Compound  Symmetry  Case  experiment  Theory  Atomic volume [Å³/atom]
HfPtS₃Te  P3m1  -  -  r²SCAN+D3(BJ)  22.8
TaAu₂  P6₃/mmc  -  -  r²SCAN  17.6
Y₃C  R3̄m  -  -  GGA-PBEsol  24.6
Ta₂Al₃Sn  Fmmm  -  -  r²SCAN-L  21.7
LiNi₂P₂  I4/mmm  +4.5% biaxial strain in the (001) plane  unstrained LiNi2P2 (I4/mmm): volume 13.04 Å³/atom (diffraction)  SG4  13.3
Ge3C  P-3m1  -  -  PET-OMAD-S (machine-learned potential)  16.9
Ta4Nb3  P6/mmm  -  -  HSE  18.4
Rb3ScBr6  R-3  -  -  DFT-LDA  34.8